Computed values

Experimentally, Pt2Al (Pmma) has a formation enthalpy of -264 kJ/mol (quoted from the de Boer 1988 and Pretorius 1991 compilations). GGA-PBEsol gives Pt2Al (P6_3/mmc, No. 194) a formation energy of -0.81 eV atom⁻¹.

PBEsol+D3(BJ) gives Hg2CdTe3 (P-3m1, No. 164) a V/N of 26.0 Å3/atom.

GGA-PBEsol gives Cu2ZnSnSe2Te2 (P1, No. 1) (P1 configuration, 67% heteroatomic pairs) a unit-cell edge length a of 5.869 Å, a cell length b of 5.871 Å, a cell parameter along the c axis of 7.171 Å, a ρ of 5.955 g/cm^3 and a mean NN distance of 2.466 Å.

In experiments on unstrained SiC (15R, R3m), the electron mass is 1 m_e. GGA-PBEsol gives 15R-silicon carbide (sheared by +1.5% between the [11-20] and [1-100] axes) an electron effective mass m* of 0.34 m_0.

r2SCAN+SOC gives K2TcFCl5 (I4mm, No. 107) a V/N of 24.8 Å3/atom.

r²SCAN predicts that SrYKSe3 (Cmcm, No. 63) (remark: doubtful: the cell's symmetry or starting geometry may have kept it from a lower structure) has a formation energy of -1.85 eV atom⁻¹.

HSE predicts that Ru4Ag2CuNi5 (Cm, No. 8) (Cm configuration, 44% heteroatomic pairs) has a maximum local spin moment of 2.000 μB.

PBEsol+DMFT predicts that Hf4NbS8Te2 (P3m1) (+2% uniaxial strain along [11-20], other dimensions held) has a largest long-lived d-shell local moment in the paramagnetic state of 0.314 μB, a max. d-shell μ_inst of 1.755 μB and a mass enhancement factor of 1.182.

evGW0@r2SCAN gives Co4AsP3S4 (Cm, No. 8) (remark: doubtful) a computed band-gap energy of 1.19 eV.

HSE predicts that K3Cd2F7 (I4/mmm, No. 139) (lattice fixed to that of K3Zn2F7) has a strong-absorption onset (α = 10 μm⁻¹) of 7.959 eV, a R at 589 nm of 3.436 %, a refractive index at 589 nm of 1.455, an extinction coefficient at 589 nm of 0.000, a refractive index at 193 nm of 1.558 and an extinction coefficient at 193 nm of 0.000.

GGA-PBEsol predicts that HgSiCl6 (R-3, No. 148) has a harmonic mean of the directional hole effective masses of 1.341 m_0.

r²SCAN predicts that Mg2CrTaN4 (P2/m, No. 10) has a harmonic mean of the directional hole effective masses of 1.076 m_0 and a maximum local spin moment of 2.725 μB.

MACE-MPA-0 (machine-learned potential) predicts that Mg2Y2Rh4SnSi3 (C2/m, No. 12) has an energy relative to the Cm ordering of 10.29 meV atom⁻¹.

GGA-PBEsol predicts that HfFe4Zr (F-43m, No. 216) (lattice fixed to that of HfFe4Pd) has a density of states within about 0.2 eV of the Fermi energy of 1.097 states/eV per atom, a spin polarization near the Fermi level of -16.17 %, an isotropic shear modulus μ (Hill approximation) of 78.57 GPa, a VRH-averaged elastic modulus E of 207.7 GPa, a C11 of 273.6 GPa and a C12 of 154.4 GPa.

r²SCAN predicts that Pt3CuNiAl3 (I4mm, No. 107) (biaxial ε∥ = -1%, (100) plane) has a cell parameter along the c axis of 14.36 Å, a ρ of 11.82 g/cm^3, a mean NN distance of 2.508 Å, a shortest bond length from Ni to its first coordination sphere of 2.501 Å, a longest Ni bond length in the first coordination shell of 2.851 Å and an out-of-plane strain ε⊥ for the (100) orientation of 1.030 %.

rVV10 predicts that YScN2 (C2/m) (-4.5% uniaxial strain along [010]) has a computed band-gap energy of 0.00 eV.

r2SCANh predicts that Mg2CdZnS4 (P3m1, No. 156) (P3m1 configuration, 30% heteroatomic pairs) (remark: doubtful: it includes the strain energy of another functional's geometry) has a ΔE relative to the P3m1 ordered structure (20% unlike pairs) of 1.052 meV atom⁻¹.

r²SCAN gives TaW4Cr4 (I4/mmm, No. 139) (at 6 GPa) a V/N of 13.9 Å3/atom.

Experimentally, NbSn2 (Fddd) has a band gap of 0 eV (a metal, no gap). SOGGA11 gives NbSn2 (Fddd, No. 70) a computed band-gap energy of 0.00 eV.

r²SCAN gives NbIr2Co (Cmcm, No. 63) (remark: doubtful: it includes the strain energy of another functional's geometry) a formation energy of -0.47 eV atom⁻¹.

GGA-PBEsol predicts that MnFe4Co4Ni (P4mm, No. 99) (lattice fixed to that of MnFe4Pt4Ni) has a net spin moment of 2.19 μB/atom.

GGA-PBEsol gives IrNi7 (Fm-3m, No. 225) a V/N of 10.9 Å3/atom.

As measured, unstrained BeSe (sphalerite, F-43m) has a = 5.139 Å (298 K) and a density of 4.315 g/cm³. HSE predicts that B3 beryllium selenide (biaxial ε∥ = -1%, (111) plane) has a unit-cell edge length a of 5.116 Å, a ρ of 4.365 g/cm^3, a mean NN distance of 2.211 Å, a shortest bond length from Be to its first coordination sphere of 2.211 Å, a longest Be bond length in the first coordination shell of 2.227 Å and an out-of-plane strain ε⊥ for the (111) orientation of 0.389 %.

TM predicts that RuCuCo (P3m1, No. 156) has a net spin moment of 0.53 μB/atom.